DFT results

## CLa₆O₅ (C2/m)
PBEsol results
remark: without LO-TO splitting
top zone-centre optical mode: 390 cm^-1

## BaLa₂Se₃ (P3̄m1), (101̄0) surface, 3.8 Å thick film
PBEsol results
WF: 3.05 eV

## dolerophanite (Cu₂O₅S)
SOGGA results
remark: doubtful: it includes the strain energy of another functional's geometry
formation energy per atom: -0.97 eV per atom
measured: formation enthalpy -917 kJ/mol (powder, 298.15 K, HCl solution calorimetry)

## SrTiO3 (R-3c), neutral Sr vacancy, 40-atom cell, from the pure elements
r2SCAN-L results
remark: doubtful: it includes the strain energy of another functional's geometry
defect formation enthalpy ΔHf: 8.82 eV

## Fe₂Pd₅Pt₅ (C2/m), Au_Pt defect (next to 2 Fe, 7 Pd and 3 Pt), 1 out of 15
r2SCAN+rVV10 results
DOS near EF (about ±0.4 eV): 0.767 states/eV per atom
electron spin polarization in an energy window around EF: -19.27 %
total magnetization of the cell: 30.15 Bohr magnetons
largest local spin magnetic moment μ_spin: 3.568 Bohr magnetons

## Ni₂P₃Ti₄ (Amm2)
PBEsol results
formation energy per atom: -1.17 eV per atom

## PdRu₃Si₃Zr₂ (Amm2), (010) surface, 16.3 Å thick film
HSE12s results
remark: doubtful: it includes the strain energy of another functional's geometry
surface formation energy: 2.53 J/m^2

## CNNb₂Ta₂ (P3m1), (112̄0) surface, 4.7 Å thick film
PBEsol results
remark: doubtful
DOS near EF (about ±0.2 eV): 0.764 states/eV per atom

## CuF₆LiNa (P312), (112̄0) surface, 10.1 Å thick film
r2SCAN+D3(BJ)-ATM results
WF: 7.98 eV

## ordered In₀.₇₅Ga₀.₂₅Se (P3m1), Pb_Ga defect, 1 out of 4
HSE06 results
theoretical energy gap between occupied and unoccupied states: 0.000 eV

## O₃PdRa₂ (Immm), (001) surface, 13.5 Å thick film
LDA results
DOS near EF (about ±0.2 eV): 0.205 states/eV per atom

## BaF₈Sn₂V (P1̄)
HSE06 results
theoretical E_gap: 1.88 eV

## chalcopyrite As₂SnZn, Be_Zn defect, 1 out of 8
r2SCAN results
lattice parameter a: 5.837 angstrom
c-axis length: 11.69 angstrom
average distance from the dopant site to its 4 nearest neighbors: 2.318 angstrom
change in cell volume per atom: -1.545 %

## AsBiSr (Cmcm)
optB88-vdW results
remark: doubtful
DOS near EF (about ±0.2 eV): 0.351 states/eV per atom

## Sn2S2SeTe (Pm), sheet, 1 layer
HSE06+D3(BJ) results
theoretical E_gap: 0.52 eV

## GaAl6As6Sb (R3m), neutral Sb-on-Al antisite (site 4 of 6), 42-atom cell, from the pure elements
PET-MAD-S 1.6+D3(BJ) (machine-learned potential) results
defect formation enthalpy ΔHf: 2.88 eV

## CSSc₄Se₂ (I4̄m2)
LDA results
theoretical E_gap: 0.00 eV

## Ge₂Mg₂S₂SeTe₃ (Cm)
r2SCAN results
crystallographic density Dx: 4.391 g/cm^3
average nearest-neighbor distance: 2.533 angstrom
lattice parameter a: 16.78 angstrom
b-axis lattice constant: 4.019 angstrom
c-axis length: 8.104 angstrom
β angle of the conventional unit cell: 95.04 degrees

## Co₃GeSi₂ (P3̄m1)
mBEEF results
volume per atom: 10.9 Å³ per atom

## Al₄CoIr₂ (R3̄m), (0001) surface, 13.3 Å thick film
r2SCAN results
average nearest-neighbor distance: 2.484 angstrom
film thickness (nucleus to nucleus): 11.47 angstrom
shortest nearest-neighbor distance: 2.474 angstrom

## SSb₂Te₂ (P2/m), 2D form, 2-layer-thick film
r2SCAN+D3(BJ) results
remark: doubtful: differences from other cells or methods may come from unequal k-meshes, smearings or other settings
cleaving energy: 0.31 J/m^2

## I (C2), Te_I defect (site 3 of 4), 1 out of 24
LDA results
remark: doubtful: it includes the strain energy of another functional's geometry
ΔE_sub: 0.75 eV

## C₄TiVZr₂ (R3m), Cr_V defect, 1 out of 4
HSE06 results
DOS near EF (about ±0.4 eV): 0.163 states/eV per atom
electron spin polarization in an energy window around EF: -15.10 %
total magnetization of the cell: 2.535 Bohr magnetons
largest local spin magnetic moment μ_spin: 2.477 Bohr magnetons

## InO₆ScZn₃ (R3m), neutral V_Zn defect (site 3 of 3), 33 atoms/cell
DD-RSH-CAM results
remark: doubtful: a hybrid seldom loses a moment, so this one has probably kept a false state from its start
theoretical max. energy gap near EF: 0.589 eV
theoretical energy gap between occupied and unoccupied states: 0.016 eV
total magnetization of the cell: 0.000 Bohr magnetons
largest local spin magnetic moment μ_spin: 0.821 Bohr magnetons

## Cu₄In₄S₄Se₃Te (P1)
r2SCAN results
G_Hill: 23.58 GPa
modulus of elasticity (Hill average): 62.74 GPa
Γ-point frequency of the computational cell's topmost phonon branch: 324.5 cm^-1
mixing energy relative to CuInSeS and CuInTeS in the P1 structure: 10.21 meV/atom
Poisson's ratio (Voigt–Reuss–Hill average): 0.331
longitudinal acoustic velocity (polycrystalline average): 4.182 km s⁻¹

## Al₂DySi₂ (P3̄m1)
MS-B86bl results
remark: not the ground state
theoretical E_gap: 0.00 eV

## MoTe₈Ti₂Zr (P2/m), 2D form, 2-layer-thick film
rVV10 results
remark: not the ground state
net magnetization: 0.11 Bohr magnetons per atom

## 8H-SiC (P63mc), Se substituting for C (site 4 of 4), 12.5% Se
AM05 results
theoretical energy gap between occupied and unoccupied states: 0.000 eV

## ZrNi5Pt3 (Imm2)
N12 results
DOS near EF (about ±0.4 eV): 1.264 states/eV per atom
electron spin polarization in an energy window around EF: -23.01 %
largest local spin magnetic moment μ_spin: 0.374 Bohr magnetons

## MnNbRuTi (P4mm), (110) surface, 10.7 Å thick film
HSE06 results
WF: 4.54 eV

## CaGaLiN₂ (P2₁/c), Co_Li defect, doped with 12.5% cobalt
r2SCAN+rVV10 results
total magnetization of the cell: 2 Bohr magnetons
largest local spin magnetic moment μ_spin: 1.777 Bohr magnetons

## FeTi2O5 (Cmcm), (001) surface, 20.0 Å film
HSE06 results
average nearest-neighbor distance: 1.858 angstrom
film thickness (nucleus to nucleus): 19.18 angstrom
shortest nearest-neighbor distance: 1.677 angstrom